Simulation summary

| crystal | space group | system | experimental value | theory | remark | result |
|---|---|---|---|---|---|---|
| monoclinic Bi2InSbS6 | No. 8 | - | - | PBE+D3 | - | volume 25.0 A^3/atom |
| monoclinic SnGeS4 | No. 10 | - | - | PBE+D3(BJ) | - | electron effective mass 0.52 m_0 |
| tetragonal Ni2TlS2 | No. 139 | Tl_Ni^{0} center, 25 atoms per supercell | - | LDA | - | average DOS within approximately ±0.4 eV of the Fermi level 0.802 states/eV per atom |
| hexagonal niobium monocarbide | No. 194 | - | NbC (Fm-3m): formation enthalpy -138.9 kJ/mol (298 K) | AM05 | doubtful: it includes the strain energy of another functional's geometry | formation energy per atom -0.52 eV/atom |
| monoclinic ScAl7N8 | No. 6 | - | - | PBE | - | unit-cell parameter a 5.523 angstrom; cell parameter along the b axis 3.180 angstrom; c lattice constant 10.16 angstrom |
| chalcopyrite zinc silicon arsenide | No. 122 | - | - | PBEsol | - | volume 21.4 A^3/atom |
| chalcopyrite cadmium germanium arsenide | - | - | bulk modulus 69.7 GPa | r2SCAN | - | bulk elastic modulus 61 GPa |
| ZrS2 | Pca21 | (100) surface, 12.8 Å film | - | r2SCAN | - | electron affinity 2.95 eV |
| SrCaSTe | R3m | (11-20) surface, 11.0 Å film | - | HSE06 | - | E_vac − E_VBM 4.71 eV |
| monoclinic Sn2TeSSe2 | No. 10 | free-standing 2D crystal, 1 ML | - | PBEsol+D3(BJ) | doubtful: it includes the strain energy of another functional's geometry | formation energy per atom -0.17 eV/atom |
| C16 Zr2Rh | - | v_Rh^{0} center, Rh-rich environment, 24 atoms per supercell | - | PET-OMAD-S (machine-learned potential) | - | defect formation energy 2.66 eV |
| Heusler Co2MnGa | Fm-3m | - | - | PET-OMat-S (machine-learned potential) | - | volume 11.5 A^3/atom |
| tetragonal Zr2Ag(001) surface | No. 139 | film thickness 6.0 Å | - | PBE | - | work function φ 3.76 eV |
| Au2Ni3Sn2 | C2/m | (001) surface, 15.1 Å film | - | PBEsol | - | calculated bandgap energy 0.00 eV |
| hexagonal Ta2NbV3N6 | No. 174 | - | - | PET-MAD-S 1.6 (machine-learned potential) | - | bulk elastic modulus 309 GPa |
| hcp Re | P63/mmc | (11-20) surface, 6.9 Å film | - | r2SCAN+SOC | doubtful: it includes the strain energy of another functional's geometry | E_surf 3.43 J/m^2 |
| tetragonal Ba2ZrSnO6 | No. 123 | Sr_Ba center, 1 out of 6 | - | PET-OMat-S (machine-learned potential) | - | substitution energy E_sub 0.07 eV |
| rutile vanadium dioxide(100) surface | - | film thickness 9.1 Å | - | LDA | - | average nearest-neighbor distance 1.821 angstrom; vertical distance between the film's topmost and bottommost nuclei 8.738 angstrom; closest atom–atom distance 1.740 angstrom |
| monoclinic Si3C2Sn | No. 8 | - | - | PET-OMat-S (machine-learned potential) | - | ω_max(Γ) of the simulation cell 1042 cm⁻¹ |
| Ta4NbC5 | C2/m | - | - | PBE | - | unit-cell parameter a 10.51 angstrom; cell parameter along the b axis 3.168 angstrom; c lattice constant 7.762 angstrom |
| trigonal TaSiC2 | No. 156 | - | - | PBEsol | doubtful: it includes the strain energy of another functional's geometry | formation energy per atom 0.11 eV/atom |
| monoclinic WMo2C3 | No. 8 | - | - | PBEsol | - | volume 10.2 A^3/atom |
| LiSr2Ca2GaAs4 | Cm | - | - | HSE06@PBE | - | calculated bandgap energy 0.56 eV |
| B4 magnesia | - | - | MgO (Fm-3m): band gap 7.8 eV | HSE06@PBE | - | calculated largest spacing between adjacent energy levels near the Fermi level 5.062 eV; calculated highest occupied to lowest unoccupied eigenvalue gap 5.062 eV |